| Compound | Symmetry | System | Functional | Remark | Result | experimental value |
|---|---|---|---|---|---|---|
| C$_{2}$TaZr | P4/mmm, No. 123 | neutral Ta-site vacancy (VTa), 32-atom cell, from the pure elements | PBE | - | formation enthalpy 5.7 eV | - |
| NbVN2 | Pmm2 | neutral O interstitial, 32-atom cell, from the pure elements | r²SCAN | doubtful: it includes the strain energy of another functional's geometry | formation enthalpy 2.8 eV | - |
| Cd$_{6}$Hg$_{2}$MgTe$_{10}$Zn | Pm, No. 6 | - | PBE | doubtful: the gap is so narrow that the bands may be inverted | m$_{e}$* 0.03 mₑ | - |
| Cl$_{6}$CsKTe | F$\bar{4}$3m, No. 216 | neutral Cl-site vacancy (VCl), 36-atom cell | LDA | - | largest on-site spin moment 0.619 μ_B | - |
| lithium niobate (001) surface | C2/c, No. 15 | 14.7 Å film | r2SCAN+D3(BJ)-ATM | - | electron affinity (EA) 3.3 eV | LiNbO3 (R3c): electron affinity = 1.5 eV |
| BaMn2As2 | I4/mmm | (101) surface, 3.7 Å film | AM05 | not the ground state | electronic density of states near the Fermi level (within about 0.2 eV) 0.772 states/eV per atom; spin polarization near the Fermi level -22.40 %; largest on-site spin moment 3.290 μ_B | - |
| Sn4S5Se3 | Pm | neutral Se vacancy (site 1 of 3), 24-atom cell | HSE06@PBE | - | theoretical largest spacing between adjacent energy levels near the Fermi level 0.726 eV; theoretical HOMO-LUMO gap 0.726 eV | undoped SnS1.25Se0.75 (alloy, P-3m1): optical gap = 1.71 eV (300 K, piezoreflectance) |
| α-tin monoselenide | Pnma, No. 62 | atomically thin sheet, 3 layers | rev-vdW-DF2 | - | reciprocal of the direction-averaged inverse hole effective mass 0.203 mₑ | - |